Calculated properties

Compound, Space group, System, Method, Remark, Result, experimental value
Zr3NbN4, I4/mmm, -, PBE, -, formation energy from the elements -1.56 eV atom⁻¹, -
ScHf4AlN2, P-6m2, -, MACE-MPA-0 (machine-learned potential), -, softest optical mode frequency at q = 0 (negative if unstable) 42.99 1/cm, -
CaCo2O4, Pnma, +0.5% uniaxial strain along [100], HSE06, -, computed band gap 3.49 eV, -
SrZnAl2As, P3m1, -, AM05, -, DOS within ~0.2 eV of E_F 0.259 states/eV per atom, -
Ti4CN, I-4m2, -, rSCAN, -, V/N 12.9 Å^3/atom, -
BaAlGe, P-6m2, "(0001) biaxial strain, ε = +1.5%", PBE, -, a 4.449 Å; unit-cell parameter c 5.125 Å; mass density 4.478 g/cm3; mean nearest-neighbour (NN) spacing 2.922 Å; distance from aluminum to the closest atom in its first coordination shell 2.569 Å; distance from aluminum to the furthest atom in its first coordination sphere 2.569 Å, "unstrained BaAlGe (P-6m2): a = 4.351, c = 5.14 Å (experimental lattice constant quoted from Evans et al.)"
YSc2InN4, P2/m, -0.5% uniaxial strain along [001], r²SCAN, -, electron band mass 0.33 mₑ, -
PtNiGeSi, Pm, -, PBE, -, DOS within ~0.2 eV of E_F 0.250 states/eV per atom, -
Al4P3As, Amm2, "+2% (001) biaxial strain, out-of-plane dimension fixed", PBE, -, mean nearest-neighbour (NN) spacing 2.426 Å; distance from aluminum to the closest atom in its first coordination shell 2.411 Å; distance from aluminum to the furthest atom in its first coordination sphere 2.487 Å, -
Ta3Nb3Sn2, R32, lattice fixed to that of Ta3Nb3Ge2, PBEsol, -, mean nearest-neighbour (NN) spacing 2.629 Å; mean bond length between the Sn site and its 12 nearest neighbours 2.858 Å, -
hexagonal close-packed yttrium, -, under 1.5 GPa pressure, r²SCAN, -, DOS within ~0.2 eV of E_F 1.776 states/eV per atom, -
TlFeO3, R-3c, -, PBE, -, computed band gap 0.00 eV, -
PbSi7C8, P3m1, -, SevenNet-0 (machine-learned potential), -, incompressibility 176 GPa, -
TiCd2, P63/mmc, -, PBEsol, -, DOS within ~0.4 eV of E_F 0.742 states/eV per atom; spin polarization near E_F -9.50 %; maximum atom-resolved spin moment 1.017 μ_B, -
NbW2C2N, P3m1, "(0001) biaxial strain, ε = +2%", LDA, -, strain along the (0001) plane normal -0.738 %, -
Li2VAlO4, P2/m, -, PBE, -, magnetic moment 0.25 Bohr magnetons per atom, -
AgCu3Au2Sn2, Amm2, -, MACE-MPA-0 (machine-learned potential), -, V/N 17.3 Å^3/atom, -
MoFeB2, Pmc21, "(100) biaxial strain, ε = -1%", SevenNet-l3i5 (machine-learned potential), -, V/N 9.3 Å^3/atom, -
copper disulfide, Pa-3, initial space group Pbca, LDA, doubtful: it includes the strain energy of another functional's geometry, formation energy from the elements -0.30 eV atom⁻¹, -
Al3PAsSb, P3m1, -, LAK, -, V/N 24.8 Å^3/atom, -
Mn2PCl, P3m1, -, PBE, not the ground state, magnetic moment 1.51 Bohr magnetons per atom, -
InGaTe3, C2/m, -, r²SCAN, doubtful, DOS within ~0.2 eV of E_F 0.124 states/eV per atom, -
8H-SiC, P63mc, "+1.5% biaxial strain in the (0001) plane, other dimensions held", PBE, doubtful, hole effective mass (harmonic mean over directions) 0.602 mₑ, "unstrained SiC (α, hexagonal, P63mc): hole mass 1 m_e"
Sb2Te3, R-3m, at 1 GPa, PBE+D3(BJ), -, relative volume variation -2.203 %, -
Pb2SSe, -, "two-dimensional crystal, -0.75% equibiaxial in-plane strain", PBE0@PBE, -, computed minimum vertical band gap 2.257 eV, -
SnGeSi2O8, P1, "(001) biaxial strain, ε = -1.5%", PET-OMat-S (machine-learned potential), -, strain energy 1.429 meV atom⁻¹; average of the two in-plane principal stresses (tension taken as positive) -0.889 GPa, -
BaSrTi2Se6, P4/mmm, at 4 GPa, LDA, doubtful, DOS within ~0.2 eV of E_F 0.333 states/eV per atom, -
MgAg6Cl8, Fm-3m, -, PW91, -, electron band mass 0.29 mₑ, -
Y3TaO7, Cmcm, lattice fixed to that of Sc3TaO7, PBEsol, -, electron band mass 1.06 mₑ, -
Pb2SiSe4, P21/c, -, HSE06@PBE, -, computed minimum vertical band gap 2.365 eV, -
Al2B3N3P2, Cm, under 10 GPa pressure, PBE, -, V/N 9.7 Å^3/atom, -
Ga2AlN3, R3, "(0001) biaxial strain, ε = +2.4%", r2SCAN+D3(BJ), -, computed band gap 2.53 eV, "Ga2AlN3 (alloy, P63mc): band gap 4.09 eV (film, photoluminescence peak)"